Computed values

Compound, Space group, Theory, Remark, Result, experiment
Cs2InH5, "P4/mmm, tetragonal", PET-OMAD-S (machine-learned potential), -, shear modulus (Hill average) 12.71 GPa; Young's modulus (Hill average) 29.88 GPa; elastic constant C11 31.83 GPa; elastic constant C12 0.46 GPa; elastic constant C13 8.20 GPa; elastic constant C33 45.71 GPa, -
RePt2SSe5, "P3m1, trigonal", r2SCAN+rVV10, doubtful, shear modulus (Hill average) 29.80 GPa; Young's modulus (Hill average) 72.68 GPa; elastic constant C11 153.4 GPa; elastic constant C12 43.97 GPa; elastic constant C13 22.82 GPa; elastic constant C33 29.64 GPa, -
double perovskite barium zinc tungstate, -, DFT-PBEsol, -, shear modulus (Hill average) 62.43 GPa; Young's modulus (Hill average) 163.5 GPa; elastic constant C11 197.0 GPa; elastic constant C12 115.8 GPa; elastic constant C44 83.31 GPa, -
lithium hydride (LiH), "Fm-3m, cubic", DFT-PBEsol, -, shear modulus (Hill average) 45.66 GPa; Young's modulus (Hill average) 97.53 GPa; elastic constant C11 92.23 GPa; elastic constant C12 10.31 GPa; elastic constant C44 49.10 GPa, "shear modulus 35.6 GPa (polycrystal, 298 K, 7Li isotope, ultrasound), Young's modulus 77.6 GPa (polycrystal, 298 K, 7Li isotope, ultrasound), C11 63.6 GPa (single crystal, ultrasonic sound velocity), C12 15 GPa (single crystal, 298 K, natural Li isotopes, adiabatic), C44 46.37 GPa (B1, single crystal, 298 K)"